Simulation summary

Within r2SCAN+D3(BJ)-ATM+SOC, TiTa₄Mo (C2/m) (+1.5% uniaxial strain along [100]) is found to have an atomic volume of 17.3 A^3/atom. Mo₃S₃Se₂Te (Cm) (+1.5% biaxial strain in the (001) plane) was studied in r2SCAN+D3(BJ), where its atomic volume equals 20.5 A^3/atom. Sc₂HfIn₃ (P4/mmm) was studied in HISS, where its atomic volume equals 21.8 A^3/atom. PdAl₂ (P6̄2m) was studied in PET-OMAD-S (machine-learned potential), where its atomic volume equals 14.9 A^3/atom. Within SevenNet-0 (machine-learned potential), SrAgBi (P6₃mc) is found to have an atomic volume of 29.7 A^3/atom. Measurements on SrAgBi (P63/mmc) find a volume of 29.10 Å³/atom (diffraction). 15R-ZnS was studied in r2SCAN, where its atomic volume equals 19.6 A^3/atom. Experimentally, it has a volume of 19.85 Å³/atom (15-layer polytype, diffraction). RbKZn2P2 (P-3m1) was studied in r2SCAN, where its atomic volume equals 25.1 A^3/atom. Within PET-OMAD-S (machine-learned potential), NaLi₃Be₂S₄ (Cm) is found to have an atomic volume of 15.5 A^3/atom. RbK2NaBr4 (P2/m) (+1.5% biaxial strain in the (001) plane) was studied in r2SCAN+D3(BJ)-ATM, where its atomic volume equals 34.9 A^3/atom. Within r2SCAN, MgCd₃Zn₂Se₆ (P3m1) (+1.6% biaxial strain in the (11-20) plane) is found to have an atomic volume of 26.8 A^3/atom. Within r2SCAN, NbIrGe (P6̄m2) is found to have an atomic volume of 15.4 A^3/atom. When NbIrGe (Pnma) is measured, the volume is 15.52 Å³/atom (diffraction). Within r2SCAN, SiSn (P4̄m2) is found to have an atomic volume of 27.0 A^3/atom. RuCu4Al5 (P4/m) was studied in PBEsol, where its atomic volume equals 12.9 A^3/atom. Within PBEsol, SnZrSiGeO₇ (P1) is found to have an atomic volume of 13.2 A^3/atom. NaSrAs (F4̄3m) was studied in HSE06, where its atomic volume equals 31.2 A^3/atom. In the lab, NaSrAs (P-62m) shows a volume of 27.04 Å³/atom (diffraction). CaAl2Ga4 (I4/mmm) was studied in r2SCAN, where its atomic volume equals 18.7 A^3/atom. Within PBEsol, orthorhombic FeSe₂ is found to have an atomic volume of 15.9 A^3/atom. As measured, it has a volume of 16.58 Å³/atom (diffraction). Within LDA, MgHfPtZn (F4̄3m) is found to have an atomic volume of 16.2 A^3/atom. Within r2SCAN, PtTe5 (P-1) is found to have an atomic volume of 29.7 A^3/atom. delta-AuSn (P6₃/mmc) (-1% uniaxial strain along [0001]) was studied in rev-vdW-DF2, where its atomic volume equals 24.0 A^3/atom. Measurements on unstrained AuSn (P63/mmc) find a volume of 22.35 Å³/atom (diffraction). Within r2SCAN, ScInN2 (Pmmn) (at 2 GPa) is found to have an atomic volume of 12.0 A^3/atom. Ag2ZnSiTe4 (I-4) was studied in HSE06, where its atomic volume equals 30.1 A^3/atom. AgAlSe2 (P-4m2) (-1.2% biaxial strain in the (001) plane) was studied in r2SCAN, where its atomic volume equals 24.3 A^3/atom. Measurements on unstrained AgAlSe2 (I-42d) find a volume of 23.83 Å³/atom (diffraction). LaYO₃ (C2/m) was studied in optB88-vdW, where its atomic volume equals 15.1 A^3/atom.